Calculated properties

compound	space group	functional	result	experiment
BeSrLi2F6	F222	HSE	calculated minimum direct energy gap 9.33 eV; ρ_calc 2.97 g/cc; energy relative to the most stable decomposition products 105 meV/atom	-
Zn(OH)F	P21	HSE	calculated minimum direct energy gap 4.95 eV	-
CaCO3	P-1	HSE	calculated minimum direct energy gap 7.04 eV	-
ZrIn2Br6	P4/mnc	HSE	calculated minimum direct energy gap 2.92 eV	-
B2O3	Cc	HSE	calculated minimum direct energy gap 7.35 eV	-
WCrSr2O6	I4/mmm	r2SCAN+U	calculated minimum direct energy gap 0.87 eV	-
CsCd2Zn2Sb3	P63/mmc	HSE	calculated minimum direct energy gap 0.67 eV	-
MgBeC	F-43m	GGA-PBE	calculated minimum direct energy gap 3.16 eV	-
LiSr2Be2N3	Immm	r2SCAN+rVV10	calculated minimum direct energy gap 1.40 eV	-
EuOHCl	P3m1	r2SCAN+rVV10	calculated minimum direct energy gap 0.48 eV	-
Mg3PN	R-3c	HSE	calculated minimum direct energy gap 2.39 eV	-
Al2MgC3	P-3m1	HSE	calculated minimum direct energy gap 2.01 eV; ρ_calc 2.67 g/cc; energy relative to the most stable decomposition products 211 meV/atom	-
TaZnO3F	Amm2	HSE	calculated minimum direct energy gap 4.66 eV	-
cubic BaF2	-	GGA-PBE	calculated minimum direct energy gap 6.82 eV	smallest direct gap 11.0 eV (far-UV reflectance)
Mg2SnP2Te	Cmc21	r2SCANh	calculated minimum direct energy gap 1.21 eV; ρ_calc 3.61 g/cc; energy relative to the most stable decomposition products 41 meV/atom	-
AuTlI2	I41/amd	HSE	calculated minimum direct energy gap 2.85 eV	-